We ran MACE-MPA-0 (machine-learned potential) on Li2HgSiS3Te (Cm) (remark: without LO-TO splitting) and found that its highest zone-center phonon frequency is 478 cm⁻¹. When Ca2AuSi (Fm-3m) is calculated with PET-OMAD-S (machine-learned potential) (remark: without LO-TO splitting), the highest zone-center phonon frequency is 219 cm⁻¹. We ran HSE06 on SrK2SiS3Se (P1) (remark: without LO-TO splitting) and found that its highest zone-center phonon frequency is 521 cm⁻¹. When CaNiPd (Imma) is calculated with PET-OMat-S (machine-learned potential) (remark: without LO-TO splitting), the highest zone-center phonon frequency is 235 cm⁻¹. We ran rVV10 on AsSeCl (P3m1) (at 2 GPa) (remark: without LO-TO splitting) and found that its highest zone-center phonon frequency is 268 cm⁻¹. We ran GFN1-xTB (tight binding) on B4N3P (Cm) (remark: without LO-TO splitting) and found that its highest zone-center phonon frequency is 1042 cm⁻¹. We ran PBEsol on Ni3PdGa8 (Pm-3m) (remark: without LO-TO splitting) and found that its highest zone-center phonon frequency is 239 cm⁻¹. When Co2Sn2Ge (P-3m1) (on the lattice of Co2Al2Ge) is calculated with PBEsol (remark: without LO-TO splitting), the highest zone-center phonon frequency is 345 cm⁻¹. We ran PBEsol on Ti4MoRu3 (P4/mmm) (remark: without LO-TO splitting) and found that its highest zone-center phonon frequency is 363 cm⁻¹. When VSnSSe3 (Cm) (on the lattice of ZrSnSSe3) is calculated with r2SCAN+D3(BJ) (remark: doubtful: the cells may differ in a second way, such as a distortion that only some of them made, so their differences needn't come from the stated change; without LO-TO splitting), the highest zone-center phonon frequency is 329 cm⁻¹. In the lab, unstrained NbS2 (3-layer polytype, R3m) shows a highest zone-centre phonon of 450 cm⁻¹ (Raman spectroscopy). We ran r2SCAN+D3(BJ) on niobium disulfide (R-3m) (-1.5% biaxial strain in the (0001) plane) (remark: without LO-TO splitting) and found that its highest zone-center phonon frequency is 414 cm⁻¹. Measurements on BiVO4 (I41/amd) find a highest zone-centre phonon of 858 cm⁻¹ (Raman). When tetragonal zircon bismuth vanadate (I4_1/amd) is calculated with PBE0 (remark: without LO-TO splitting), the highest zone-center phonon frequency is 907 cm⁻¹. When Ni2AgIn (P4/mmm) is calculated with HSE06 (remark: without LO-TO splitting), the highest zone-center phonon frequency is 220 cm⁻¹. When ordered Cd0.2Zn0.8Se0.8Te0.2 (R3m) is calculated with r2SCAN (remark: without LO-TO splitting), the highest zone-center phonon frequency is 233 cm⁻¹. When Cu3Ir4Ge2 (P-3m1) is calculated with r2SCAN (remark: without LO-TO splitting), the highest zone-center phonon frequency is 250 cm⁻¹. When FeCo2AlC (P4/mmm) (-1% biaxial strain in the (100) plane) is calculated with HSE06 (remark: doubtful: the reference from which the result counts may be unsound; without LO-TO splitting), the highest zone-center phonon frequency is 835 cm⁻¹.